DFT results

AM05 run on CrSi2 (P6422) finished: computed Eg (direct) = 0.484 eV; vs experiment: smallest direct gap = 0.67 eV (optical absorption)
DFT-PBEsol run on α-Zr finished: volume per atom = 22.5 Å³ per atom; vs experiment: volume = 23.28 Å³/atom (diffraction)
DFT (LDA) run on Al3NP2 (P3m1) finished: volume per atom = 16.5 Å³ per atom
PBE+D3(BJ) run on InAl3As3Sb (Ima2) finished: wavenumber of the lowest-lying optical phonon at the Brillouin zone centre (negative if imaginary) = 43.33 1/cm